DFT results

Experiment gives YRh3B (Pm-3m) a volume of 14.44 Å³/atom (diffraction). When perovskite-type YRh₃B is calculated with SCAN, the atomic volume is 14.5 A^3/atom. When PdAuBi₈ (space group C222, orthorhombic) is calculated with rev-vdW-DF2, the DOS near EF (about ±0.2 eV) is 0.575 states/eV per atom. We ran LDA on Ca₃In (space group Fm3̄m, cubic) and found that its DOS near EF (about ±0.2 eV) is 0.712 states/eV per atom and its average band velocity magnitude at EF is 4.061 10⁵ m/s. We ran PBEsol on Zr₄CAs₄ (space group I4/mmm, tetragonal) (+3% biaxial strain parallel to (001)) and found that its atomic volume is 26.3 A^3/atom.